Calculated properties

crystal, space group, experiment, method, theoretical band gap [eV]
WMoS2Se2, P-6m2, "WMoS2Se2 (alloy, P63/mmc): optical gap 1.74 eV (nanostructure, UV-Vis absorbance)", r²SCAN, 0.65